Task: estimate the DFT (PBEsol) result for a neutral Al vacancy in Al1 F6 Ir1 (space group R-3, rhombohedral) (32-atom cell) (remark: doubtful).
Answer: calculated widest gap near the Fermi level 1.148 eV

Task: estimate the HSE06 hybrid DFT result for a neutral Te vacancy (site 2 of 7) in Hg4 Te7 Zn3 (space group Cm, monoclinic) (42-atom cell).
Answer: calculated widest gap near the Fermi level 0.506 eV and calculated gap between filled and empty levels 0.506 eV

Q: What does SCAN+rVV10 give for Si substituting for C in CsPbCO3F (space group P-6m2) (1 in 6) (remark: doubtful: the cell's symmetry or starting geometry may have kept it from a lower structure)?
A: The calculated widest gap near the Fermi level is 3.955 eV and the calculated gap between filled and empty levels is 3.955 eV.
As measured, undoped CsPbCO3F (P-6m2) has a band gap of 4.15 eV.

Task: estimate the PBEsol0 result for a Na dopant on a Li site in hexalithium uranate (Li6UO6) (space group R-3m, rhombohedral) (16.7% Na).
Answer: calculated widest gap near the Fermi level 4.979 eV and calculated gap between filled and empty levels 4.979 eV

Task: estimate the RS-DDH result for a Co dopant on a Cu site in Be1 Cu2 S4 Si1 (space group I-42m, tetragonal) (1 in 10).
Answer: calculated widest gap near the Fermi level 1.992 eV, calculated gap between filled and empty levels 1.992 eV, net spin moment of the cell 2 μB and largest spin moment on one atom 1.792 μB

Task: estimate the r²SCAN+rVV10 result for In substituting for Mn (next to 4 Br and 2 S) in MnBiS2Br (space group C2/m) (1 in 6) (remark: not the ground state).
Answer: calculated widest gap near the Fermi level 0.516 eV and calculated gap between filled and empty levels 0.197 eV

Q: What does GW (G₀W₀@r²SCAN) give for Al3 Ga1 In1 Sb5 (space group P1, triclinic)?
A: The calculated widest gap near the Fermi level is 1.337 eV and the calculated gap between filled and empty levels is 1.337 eV.

Task: estimate the DD-r²SCANH result for a Ge dopant on a S site in tetragonal platinum(II) sulfide (1 in 16) (remark: doubtful: the moment doesn't fit the electron count, so bands are partly filled on this k-mesh).
Answer: calculated widest gap near the Fermi level 0.552 eV, calculated gap between filled and empty levels 0.000 eV, net spin moment of the cell 1 μB and largest spin moment on one atom 0.120 μB
When undoped PtS (tetragonal, B17, P42/mmc) is measured, the optical gap is 0.8 eV (polycrystal).

Task: estimate the HSE06 hybrid DFT result for a neutral Cs vacancy in Au1 Cd1 Cs1 Se2 (space group C2/m, monoclinic) (30-atom cell).
Answer: calculated widest gap near the Fermi level 2.748 eV and calculated gap between filled and empty levels 0.000 eV

Task: estimate the HSE06 hybrid DFT result for Mg6SiO8 (space group Fm-3m).
Answer: calculated widest gap near the Fermi level 6.832 eV and calculated gap between filled and empty levels 6.832 eV

Q: What does DD-RSH-CAM give for Pt substituting for Si in MgSiO3 post-perovskite (space group Cmcm) (1 in 6)?
A: The calculated widest gap near the Fermi level is 6.665 eV and the calculated gap between filled and empty levels is 6.665 eV.
Experimentally, undoped MgSiO3 (enstatite, Pbca) has a band gap of 8.8 eV (300 K, normal-incidence specular reflectance).

Task: estimate the GW (G₀W₀@PBEsol) result for a Pb dopant on a Zr site in c-zirconium(IV) nitride (space group I-43d, cubic) (1 in 12).
Answer: calculated widest gap near the Fermi level 0.571 eV and calculated gap between filled and empty levels 0.571 eV
Experimentally, undoped Zr3N4 (cubic (c-Zr3N4), I-43d) has a band gap of 1.6 eV.

Q: What does HISS+SOC give for a neutral S vacancy (site 1 of 4) in Mo2 S8 Sn1 W1 (space group P-6m2, hexagonal) (48-atom cell)?
A: The calculated widest gap near the Fermi level is 0.631 eV and the calculated gap between filled and empty levels is 0.631 eV.

Task: estimate the HSE06 hybrid DFT result for BaPbZr2O6 (space group Cm).
Answer: calculated widest gap near the Fermi level 4.936 eV and calculated gap between filled and empty levels 4.936 eV

Task: estimate the HSE06 hybrid DFT result for a neutral As vacancy in As1 K1 Na2 S4 (space group I-42m, tetragonal) (32-atom cell).
Answer: calculated widest gap near the Fermi level 1.010 eV, calculated gap between filled and empty levels 0.430 eV, net spin moment of the cell 1 μB and largest spin moment on one atom 0.112 μB

Task: estimate the TASK result for a P dopant on a Te site in Si1 Te3 Y1 (space group P-31m, trigonal) (1 in 18).
Answer: calculated widest gap near the Fermi level 1.601 eV and calculated gap between filled and empty levels 0.000 eV

Q: What does HSE06 hybrid DFT give for F substituting for O (next to 2 Fe and 2 Ti) in FeTi2O5 (space group P-1) (1 in 20)?
A: The calculated widest gap near the Fermi level is 1.159 eV, the calculated gap between filled and empty levels is 0.725 eV, the net spin moment of the cell is 1 μB and the largest spin moment on one atom is 3.566 μB.

Q: What does HSE06 hybrid DFT give for neutral Li on the Na site in F6 In1 Li2 Na1 (space group R3, rhombohedral) (40-atom cell)?
A: The calculated widest gap near the Fermi level is 7.620 eV and the calculated gap between filled and empty levels is 7.620 eV.

Q: What does HSE06 hybrid DFT give for a Bi dopant on a S site in CuAu-ordered copper indium sulfide (1 in 16)?
A: The calculated widest gap near the Fermi level is 0.694 eV, the calculated gap between filled and empty levels is 0.694 eV, the net spin moment of the cell is 1 μB and the largest spin moment on one atom is 0.234 μB.
Measurements on undoped CuInS2 (chalcopyrite, I-42d) find a band gap of 1.5 eV.

Q: What does HSE06 hybrid DFT give for Li substituting for Zn in La2ZnPtO6 (space group C2/m) (1 in 4) (remark: doubtful: a missing or small moment may come from starting with too little spin, or none)?
A: The calculated widest gap near the Fermi level is 3.271 eV and the calculated gap between filled and empty levels is 0.000 eV.

Task: estimate the r2SCAN meta-GGA result for a Na dopant on a Sr site in cubic double perovskite strontium aluminum niobate (25% Na).
Answer: calculated widest gap near the Fermi level 3.592 eV and calculated gap between filled and empty levels 0.000 eV

Q: What does HSE06 hybrid DFT give for Cd4 Hg2 Se5 Te1 (space group Cm, monoclinic)?
A: The calculated widest gap near the Fermi level is 0.703 eV and the calculated gap between filled and empty levels is 0.703 eV.

Task: estimate the r2SCAN meta-GGA result for a Li dopant on a Cd site (site 4 of 6) in Cd2 S1 Te1 (space group Pm, monoclinic) (1 in 12).
Answer: calculated widest gap near the Fermi level 0.686 eV and calculated gap between filled and empty levels 0.000 eV

Q: What does DSH give for a Sn dopant on an As site in As1 Nb1 O4 (space group P-1, triclinic) (1 in 6) (remark: doubtful)?
A: The calculated widest gap near the Fermi level is 1.813 eV.

Q: What does DD-r²SCANH give for Nb substituting for Mg in wurtzite MgTe (space group P63mc) (1 in 24) (remark: doubtful)?
A: The calculated widest gap near the Fermi level is 1.939 eV.
Experiment gives undoped MgTe (β, wurtzite, P63mc) a band gap of 3.49 eV (direct).

Q: What does HSE06+D3(BJ) give for a Sb dopant on a Se site (site 2 of 2) in selenium dioxide (SeO2) (space group Pmc21, orthorhombic) (1 in 8)?
A: The calculated widest gap near the Fermi level is 1.978 eV, the calculated gap between filled and empty levels is 1.446 eV, the net spin moment of the cell is 1 μB and the largest spin moment on one atom is 0.288 μB.

Q: What does r2SCAN meta-GGA give for Be3 Se1 Te5 Zn3 (space group P3m1, trigonal)?
A: The calculated widest gap near the Fermi level is 1.466 eV and the calculated gap between filled and empty levels is 1.466 eV.

Q: What does r²SCANh give for a neutral Sb vacancy (site 1 of 2) in B2 P1 Sb1 (space group R3m, rhombohedral) (32-atom cell)?
A: The calculated widest gap near the Fermi level is 0.640 eV, the calculated gap between filled and empty levels is 0.640 eV, the net spin moment of the cell is 1 μB and the largest spin moment on one atom is 0.368 μB.

Q: What does TPSSh give for copper metasilicate (CuSiO3) (space group Pmma, orthorhombic) (remark: not the ground state; doubtful)?
A: The calculated widest gap near the Fermi level is 2.272 eV.
In experiments on CuSiO3 (dehydrated dioptase, R-3), the band gap is 3.52 eV (powder, 300 K, UV-VIS reflectance).

Q: What does DD-r²SCANH give for Ga1 In4 P5 (space group I-4, tetragonal)?
A: The calculated widest gap near the Fermi level is 1.722 eV and the calculated gap between filled and empty levels is 1.722 eV.
Experiment gives Ga0.2In0.8P (alloy, F-43m) a band gap of 1.54 eV (single crystal, 300 K, direct, absorption).

Q: What does HSE06+D3(BJ) give for Ga5 In3 Se8 (space group P3m1, trigonal)?
A: The calculated widest gap near the Fermi level is 1.359 eV and the calculated gap between filled and empty levels is 1.359 eV.

Q: What does DD-r²SCANH give for Au2 K3 P2 Rb1 (space group Pm, monoclinic)?
A: The calculated widest gap near the Fermi level is 1.962 eV and the calculated gap between filled and empty levels is 1.962 eV.